{"formula": "Au1 Cu1 Sb2 Sr4", "sg": "P4/mmm", "xc": "r2SCAN", "C13 [GPa]": 16.95, "C33 [GPa]": 81.69, "C44 [GPa]": 18.82, "Poisson's ratio (Voigt–Reuss–Hill average)": 0.248, "polycrystalline longitudinal sound velocity [km/s]": 3.481, "polycrystalline shear wave velocity [km/s]": 2.015}
{"formula": "YZr2Co4Zn", "sg": "R-3m", "xc": "TM", "net magnetic moment μ [Bohr magnetons per atom]": 0.24}
{"formula": "KHgCl3", "sg": "Pm-3m", "xc": "HSE12s", "B0 [GPa]": 34}
{"formula": "MoSi3C4", "sg": "Fmm2", "case": "Amm2 order", "xc": "RPA@PBEsol", "remark": "doubtful: it includes the strain energy of another functional's geometry", "total energy with respect to the Pmm2-ordered phase [meV atom⁻¹]": 91.11}
{"formula": "MgTiF6", "sg": "P-31c", "case": "+3% uniaxial strain along [0001], other dimensions held", "xc": "PBEsol", "strain energy per atom [meV atom⁻¹]": 3.379, "applied uniaxial stress (σ > 0 for tension) [GPa]": 2.934}
{"formula": "O6 Pt1 Si1 Sr2", "sg": "I4/m", "xc": "SevenNet-l3i5+D3(BJ) (machine-learned potential)", "heat of formation [eV/atom]": -2.17}
{"formula": "D023 MnPd3", "xc": "rMS-RPBEl", "density of states within about 0.2 eV of the Fermi energy [states/eV per atom]": 0.802, "degree of spin polarisation around EF [%]": -15.18, "largest on-site spin moment [μB]": 4.135, "lab value": "ordered moment 4 μB (powder, for Mn, neutron diffraction)"}
{"formula": "Ge1 Pd3 Sr1", "sg": "Imma", "xc": "r2SCAN", "heat of formation [eV/atom]": -0.65}
{"formula": "O1 Ra1", "sg": "P63/mmc", "xc": "r2SCAN", "optical transition energy (median) [eV]": 7.867}
{"formula": "Cs3K2AgSb2", "sg": "R-3m", "case": "-3.6% biaxial strain in the (10-10) plane, other dimensions held", "xc": "sX-LDA", "computed minimum vertical band gap [eV]": 1.650}
{"formula": "C2 N2 Nb3 Ru1", "sg": "P3m1", "xc": "PBEsol", "mean atomic volume [Å³/atom]": 10.7}
{"formula": "C6H16O14", "sg": "P-1", "case": "at a pressure of 2 GPa", "xc": "HSE06+D3", "a [angstrom]": 6.007, "b-axis length [angstrom]": 6.734, "c [angstrom]": 7.102, "density [g cm⁻³]": 2.111, "mean NN distance [angstrom]": 1.050, "shortest H–neighbor distance in the first coordination shell [angstrom]": 0.972}
{"formula": "Ag6 Mg1 Ta1", "sg": "P4/mmm", "xc": "SevenNet-0 (machine-learned potential)", "mean atomic volume [Å³/atom]": 18.0}
{"formula": "O4 Ru1", "sg": "C2/c", "case": "+1.5% strain applied along the [100] axis", "xc": "MACE-MPA-0+D3(BJ) (machine-learned potential)", "mean atomic volume [Å³/atom]": 15.6}
{"formula": "Hf1 Mo1 S2 Te2", "sg": "P3m1", "xc": "HSE06", "computed E_gap [eV]": 0.00}
{"formula": "Zr2V2S7Se", "sg": "Cm", "xc": "r2SCAN", "density [g cm⁻³]": 3.806, "mean NN distance [angstrom]": 2.400, "a [angstrom]": 12.09, "b-axis length [angstrom]": 7.438, "c [angstrom]": 6.892, "lattice angle β of the conventional cell [degrees]": 124.2}
{"formula": "Mo3 Nb1 Ta2", "sg": "I4/mmm", "case": "(001) plane strained biaxially by -1.5%", "xc": "mTASK", "density of states within about 0.4 eV of the Fermi energy [states/eV per atom]": 0.634}
{"formula": "Co6 Fe2 Ni1 Y3", "sg": "R-3m", "xc": "PET-OMat-S (machine-learned potential)", "C44 [GPa]": 38.37, "Poisson's ratio (Voigt–Reuss–Hill average)": 0.343, "polycrystalline longitudinal sound velocity [km/s]": 4.609, "polycrystalline shear wave velocity [km/s]": 2.255, "elastic Debye temperature θD [K]": 308.8}
{"formula": "Ge2 O6 Sn3 Zn1", "sg": "P4mm", "xc": "HSE06", "computed minimum vertical band gap [eV]": 1.661}
{"formula": "In4PAsSb2", "sg": "I-42m", "xc": "HSE06", "computed E_gap [eV]": 0.36}
{"formula": "Cu1 Ni1 O2", "sg": "Pmmm", "case": "uniaxial [010] strain of +1%, laterally clamped", "xc": "r2SCAN", "mean NN distance [angstrom]": 1.894, "shortest Ni–neighbor distance in the first coordination shell [angstrom]": 1.865, "maximum distance from Ni to its first-shell neighbors [angstrom]": 1.893}
{"formula": "Ba2 S6 Sn1 W1", "sg": "Pmn21", "xc": "r2SCAN", "remark": "doubtful", "electron effective mass m* [m0]": 1.88}
{"formula": "Ag2 Ca1 O4 Sr1", "sg": "C2/m", "xc": "HSE06", "total energy with respect to the P-1-ordered phase [meV atom⁻¹]": 16.11}
{"formula": "As1 Ca1 Zn1", "sg": "C2/m", "xc": "r2SCAN", "B0 [GPa]": 56}